Computed values

| Crystal | Symmetry | Case | Functional | Remark | Result | experimental value |
|---|---|---|---|---|---|---|
| Pt$_5$Al$_3$ | #55 | biaxial ε$_∥$ = +1.2%, (001) plane | GGA-PBEsol | - | lattice constant a 5.475 Å; unit-cell parameter b 10.89 Å; cell parameter along the c axis 3.900 Å; crystallographic density D$_x$ 15.09 g/cm3; avg. NN distance r$_{NN}$ 2.583 Å; distance from platinum to the closest atom in its first coordination shell 2.554 Å | Pt5Al3 (Ge3Rh5 type, Pbam): a = 5.417, b = 10.704, c = 3.956 Å (powder XRD with LaB6 standard, on the paper's own axes); unstrained Pt5Al3 (Pbam): density = 15.342 g/cm³ (X-ray) |
| Sc$_7$GaN$_8$ | #12 | - | r²SCAN0 | - | computed electronic band gap 2.18 eV | - |
| cubic In$_2$O$_3$ | - | - | r2SCAN meta-GGA | doubtful | hole effective mass (harmonic mean over directions) 8.548 m_e | - |
| β-GaAlO3 | C2/m | - | WC | - | computed electronic band gap 2.89 eV | GaAlO3 (alloy, R-3c): band gap = 6.45 eV (film, XPS energy-loss onset) |